{"compound": "ordered Ga0.25Al0.75N", "space_group": "P3m1", "system": "ε = +2.4% along [0001], all other strain components zero", "method": "r2SCAN", "computed band gap [eV]": 3.6, "measured": "Ga0.25Al0.75N (alloy, wurtzite, P63mc): band gap = 5.25 eV (film, 300 K, deep-UV photoluminescence)"}
{"compound": "BaZnOTe", "space_group": "Cmcm", "method": "PBEsol", "volume [Å³/atom]": 23}
{"compound": "Ti4PtLi", "space_group": "P4/mmm", "system": "(110) plane strained biaxially by -2.4%", "method": "r2SCAN+SOC", "computed band gap [eV]": 0.0}
{"compound": "Sn5S4Se", "space_group": "R-3m", "method": "PBEsol", "remark": "without LO-TO splitting", "top optical phonon [cm-1]": 224}
{"compound": "Sr2SeH2", "space_group": "I4/mmm", "method": "r2SCAN+D3(BJ)", "volume [Å³/atom]": 20}
{"compound": "TiNb2N", "space_group": "P4/nmm", "method": "HSE06", "energy of formation [eV/atom]": -0.8}
{"compound": "BaMn2SbAs", "space_group": "I4mm", "method": "optB86b-vdW+SOC", "remark": "not the ground state", "net moment [μB/atom]": 0.8}
{"compound": "AlNbMo4", "space_group": "P-3m1", "method": "HSE06", "bulk modulus [GPa]": 228}